According to DFT (PBEsol), Pb$_{3}$MgSe$_{2}$Te$_{2}$ (Cmm2, orthorhombic) has a bulk elastic modulus of 41 GPa.
According to PBEsol+SOC, Ga$_{5}$CoU (P4/mmm, tetragonal) has a V/N of 16.5 Å³ per atom. In experiments on it, the volume is 17.24 Å³/atom (diffraction).
At the hybrid DFT (HSE06) level, Ni4Au2CuAgPb8 (C2/m) shows a D(E) averaged from about 0.4 eV below to about 0.4 eV above E$_{F}$ of 0.440 states/eV per atom.
According to DSH, monoclinic benzene (C$_{6}$H$_{6}$) (at 4 GPa) has a theoretical energy gap of 6.21 eV.
At the MS1 level, Ni$_{4}$PtHf (F$\bar{4}$3m, cubic) shows a D(E) averaged from about 0.2 eV below to about 0.2 eV above E$_{F}$ of 0.828 states/eV per atom.
At the DFT (PBEsol) level, FeGa3 (P42/mnm) (+4.5% shear strain between [100] and [001]) shows an electron band mass of 0.90 m_0.
According to MS-B86bl, RuPt$_{9}$Mg$_{2}$ (P4/mmm, tetragonal) has a D(E) averaged from about 0.4 eV below to about 0.4 eV above E$_{F}$ of 0.901 states/eV per atom.
At the DFT (LDA) level, IrGe (P6$_{3}$mc, hexagonal) shows an enthalpy of formation of 0.32 eV per atom. Measurements on IrGe (Pnma) find a formation enthalpy of -66.2 kJ/mol (by direct synthesis calorimetry).
At the DFT (r2SCAN) level, V2PtNi3 (P4/mmm) shows an elastic tensor component C$_{33}$ of 320.6 GPa, an elastic tensor component C$_{44}$ of 117.9 GPa, a polycrystalline Poisson's ratio ν (Hill average) of 0.344, a longitudinal wave speed c$_{L}$ in a polycrystal of 5.635 km s⁻¹, a transverse wave speed c$_{T}$ in a polycrystalline solid of 2.750 km s⁻¹ and a θ$_{D}$ from elastic constants of 400.2 K.
According to MACE-MPA-0 (machine-learned potential), Rb2KCu3Bi2 (#166) has a V/N of 32.5 Å³ per atom.
According to hybrid DFT (HSE06), Ni$_{2}$Pt$_{2}$Co$_{3}$Mn (P$\bar{4}$m2, tetragonal) (at 4 GPa) has a magnetic moment of 1.51 μB/atom.
According to DFT (LDA), AlPd$_{2}$Mn (P4/mmm, tetragonal) (remark: not the ground state) has a magnetic moment of 1.02 μB/atom.
According to DFT (r2SCAN), Tl$_{3}$Pu (Pm$\bar{3}$m, cubic) has an enthalpy of formation of -0.17 eV per atom.
According to hybrid DFT (HSE06), CoPtFeMn (Imm2, orthorhombic) (-2.4% uniaxial strain along [100]) (remark: doubtful: it relaxed to a cell whose proportions differ from the given one's by over 8%) has a theoretical energy gap of 0.00 eV.
According to WC, Fe$_{2}$VCSn (P4/mmm, tetragonal) (remark: not the ground state) has a magnetic moment of 0.77 μB/atom.
According to DFT (PBEsol), W$_{4}$Ti$_{5}$ (I4/mmm, tetragonal) has a V/N of 15.9 Å³ per atom.